[PBEsol] trigonal ordered K0.5Na0.5CdSb (space group P-3m1): volume per atom = 29.1 A^3/atom
[rVV10] monoclinic CoTaTe2 (space group P21/c): volume per atom = 23.3 A^3/atom; vs observed: volume 22.21 Å³/atom (298 K, diffraction)
[PET-MAD-S 1.6 (machine-learned potential)] orthorhombic F2Fr2H2Ni (space group Fmmm) (remark: doubtful: it relaxed to a cell whose proportions differ from the given one's by over 8%): volume per atom = 25.3 A^3/atom
[MACE-MPA-0 (machine-learned potential)] tetragonal AgCuHf2 (space group P4mm): volume per atom = 18.1 A^3/atom
[PBEsol] orthorhombic BeRuSi (space group Fmm2) (remark: doubtful: it relaxed to a cell whose proportions differ from the given one's by over 8%): volume per atom = 11.0 A^3/atom
[PBEsol] PbCd3SeS3 (space group Cm): volume per atom = 26.1 A^3/atom
[PET-MAD-S 1.6 (machine-learned potential)] tetragonal MgScY2 (space group P4/mmm): volume per atom = 28.6 A^3/atom
[PBEsol] Na2MoCl4F2 (space group C2/m): volume per atom = 20.2 A^3/atom
[PET-OMAD-S (machine-learned potential)] orthorhombic Ge4Nb3Ta2V (space group Amm2): volume per atom = 15.9 A^3/atom
[PBEsol] tetragonal AsBa4F4P3Ru4 (space group I4mm): volume per atom = 19.4 A^3/atom
[PET-OMat-S (machine-learned potential)] CeIr2Sn2 (space group P4/nmm): volume per atom = 21.8 A^3/atom; vs observed: volume 20.33 Å³/atom (diffraction)
[HSE06] triclinic AgCdCuGeSe2Te2 (space group P1): volume per atom = 27.6 A^3/atom
[HSE06] monoclinic Br4Cs2Pb (space group C2/m): volume per atom = 41.4 A^3/atom
[PBEsol] IrCu8 (space group I4/mmm): volume per atom = 11.8 A^3/atom
[r2SCAN] rhombohedral Co2NiRu (space group R3m) (remark: doubtful): volume per atom = 11.7 A^3/atom
[r2SCAN] monoclinic Co2Fe2Ni2PdPt (space group P2/m): volume per atom = 12.4 A^3/atom